Q: What does MACE-MPA-0 (machine-learned potential) give for YScIn<sub>2</sub>N<sub>4</sub> (space group I-4m2) (remark: without LO-TO splitting)?
A: The top zone-centre optical mode is 493 cm⁻¹.

Q: What does LDA give for GaScIn2N4 (space group R-3m)?
A: The harmonic mean of the directional hole effective masses is 0.446 m_e.

Q: What does LDA give for TaWMo<sub>2</sub> (space group Fm-3m)?
A: The density of states N(E) averaged over approximately E<sub>F</sub> ± 0.2 eV is 0.463 states/eV per atom and the average v<sub>F</sub> is 7.388 10⁵ m/s.

Task: estimate the PBEsol result for Cu.
Answer: cell volume per atom 11.3 Å3/atom
As measured, it has a volume of 11.81 Å³/atom (diffraction).

Q: What does PBE give for Li2ZrN2 (space group P-3m1) (-1.6% biaxial strain in the (0001) plane)?
A: The harmonic mean of the directional hole effective masses is 0.518 m_e.

Task: estimate the LDA result for zinc-blende BAs (+1.6% uniaxial deformation along [001]).
Answer: cell volume per atom 13.5 Å3/atom
When unstrained BAs (F-43m) is measured, the volume is 13.63 Å³/atom (diffraction).

Q: What does LDA give for TaVC<sub>2</sub> (space group P-6m2)?
A: The cell volume per atom is 10.0 Å3/atom.

Task: estimate the vdW-DF2 result for half-Heusler ZrNiGe (space group F-43m).
Answer: cell volume per atom 18.3 Å3/atom

Q: What does PBEsol give for D019 MoRh3 (space group P63/mmc)?
A: The electrical resistivity at 300 K is 17.6 micro-ohm cm.

Q: What does BLYP give for 3R-CuGaO<sub>2</sub>?
A: The shear modulus (VRH average) is 53.39 GPa, the Hill-averaged Young's modulus is 141.2 GPa, the single-crystal elastic constant C11 is 200.2 GPa, the single-crystal elastic constant C12 is 72.39 GPa and the single-crystal elastic constant C13 is 77.36 GPa.

Task: estimate the HSE06@PBE result for CdTe (space group Cmc21).
Answer: calculated energy band gap 1.48 eV
In experiments on CdTe (zincblende, F-43m), the band gap is 1.49 eV (298 K, direct).

Task: estimate the PBEsol result for Sc<sub>2</sub>SeN (space group P4/mmm).
Answer: shear modulus (VRH average) 88.22 GPa, Hill-averaged Young's modulus 215.1 GPa, highest Γ-point phonon frequency of the simulation cell 425.1 cm⁻¹, ν<sub>VRH</sub> 0.219, speed of sound (longitudinal, polycrystalline) 7.085 km/s and transverse acoustic velocity v<sub>T</sub> in polycrystalline form 4.249 km/s